Calculated properties

Within PET-MAD-S 1.6 (machine-learned potential), tetragonal ordered BaZr0.5Ti0.5O3 (space group P4/mmm) is found to have a cell volume per atom of 13.8 Å3/atom.
In experiments on Cs3Sb2I9 (P-3m1), the volume is 45.73 Å³/atom (diffraction). Within PBE, layered cesium antimony iodide is found to have a cell volume per atom of 49.4 Å3/atom.
Experiment gives Pt (Fm-3m) at ambient pressure a volume of 15.08 Å³/atom (diffraction). Within SCAN, Pt (space group Fm-3m) (at 12 GPa) is found to have a cell volume per atom of 14.3 Å3/atom.
tetragonal ordered Mg0.5Zn0.5O (space group P-4m2) (+2.4% (001) biaxial strain) was studied in MACE-MPA-0 (machine-learned potential), where its cell volume per atom equals 12.3 Å3/atom.
Experiment gives MgTe (P63mc) a volume of 32.42 Å³/atom (diffraction). wurtzite magnesium telluride was studied in r2SCAN, where its cell volume per atom equals 33.8 Å3/atom.
monoclinic ordered MoS0.25Se1.75 (space group Pm) (+1% strain applied along the [100] axis) was studied in rVV10, where its cell volume per atom equals 21.1 Å3/atom.
In the lab, NiSi3P4 (I-42m) at ambient pressure shows a volume of 17.22 Å³/atom (diffraction). Within PET-OMat-S (machine-learned potential), tetragonal NiSi3P4 (space group I-42m) (under 4 GPa) is found to have a cell volume per atom of 17.0 Å3/atom.
Within rigid-ion Morse (force field), tetragonal SrFe2TiO6 (space group P4/mmm) is found to have a cell volume per atom of 11.5 Å3/atom.